Computed values

| Formula | Symmetry | Case | Method | Calculated band gap [eV] | measured |
|---|---|---|---|---|---|
| Ag2Au2La | I4/mmm, #139 | - | WC | 0.00 | - |
| Ag2InGaO4 | R-3m | 1 + 1 superlattice | r2SCAN+D3(BJ) | 0.84 | - |
| Cl6CsGeTl | P312, #149 | - | HSE | 2.47 | - |
| AsBaGa | P3m1, #156 | - | HSE | 0.50 | - |
| Ca2Cl5Rb | Immm, #71 | P = 4.5 GPa | ωB97X | 11.39 | - |
| Ag2O4SiZn | Pc, #7 | ε_biax = +1.5% in the (001) plane | revPBE0 | 3.03 | - |
| AgCu5 | P4/mmm, #123 | uniaxial strain ∥ [110]: -1.5% | r2SCAN+SOC | 0.00 | - |
| CoLaNiP2 | I-4m2, #119 | ε_biax = +2% in the (001) plane | LDA | 0.00 | - |
| Mo3Nb2Si | Cmmm, #65 | - | GGA-PBEsol | 0.00 | - |
| AlCu4 | Cmmm, #65 | - | r2SCAN+D4+SOC | 0.00 | - |
| LuO6ScY2 | P3m1, #156 | - | HSE | 5.36 | - |
| BrI7O2W2 | P1, #1 | - | LDA | 0.00 | - |
| Ba3C8Sr | C2, #5 | shear strain of +5.4% between the [100] and [010] directions | r²SCAN | 2.50 | - |
| Cd2LaZn3 | P6/mmm, #191 | - | r2SCAN-L | 0.00 | - |
| K4Au4Se2TeS | Imm2 | - | HISS | 3.04 | - |
| MgPd2Sb | Fm-3m, #225 | - | MS2 | 0.00 | - |
| AlGaN4Sc2 | C2/m, #12 | P = 8 GPa | r²SCAN | 1.49 | - |
| Y5Mg | P-6m2 | on the lattice of Ca5Mg | rev-vdW-DF2 | 0.00 | - |
| O6SSb2 | C2/c, #15 | - | HSE | 4.38 | - |
| Ge3Pt2Si | P3m1, #156 | cell parameters taken from Sn2SiGe3 | HSE03 | 0.00 | - |
| tetragonal yttrium orthoniobate | - | ε_biax = +1.6% in the (001) plane | HSE | 5.41 | unstrained YNbO4 (monoclinic fergusonite, C2/c): band gap 4.55 eV (powder, UV-vis diffuse reflectance) |
| GeVZr | P4/nmm, #129 | - | HSE12s | 0.00 | - |
| Ge2HfPd | P4/mmm, #123 | - | HSE | 0.00 | - |
| AlAsHNa | P63mc, #186 | - | evGW@r2SCAN | 3.50 | - |
| 4H-carborundum | - | P = 5 GPa | HSE | 3.23 | SiC (4H, P63mc) at ambient pressure: band gap 3.1 eV (298 K) |
| MoPtTe4 | P-3m1, #164 | - | PBEsol+DMFT | 0.00 | - |
| Ba4PPt | P2/m, #10 | - | HSE | 0.00 | - |
| Sn2Si5C | Cmm2 | - | OFR2 | 0.00 | - |
| BGaP2 | P-4m2, #115 | uniaxial strain ∥ [001]: +0.5% | HSE | 1.17 | - |
| CCuNO | Cmcm, #63 | - | TPSSh | 2.40 | - |
| HgMgSe3Zn | P3m1, #156 | ε_biax = -2% in the (11-20) plane | HSE | 1.18 | - |
| GaH4Rb | F-43m, #216 | ε_biax = +1% in the (111) plane | HSE | 5.87 | - |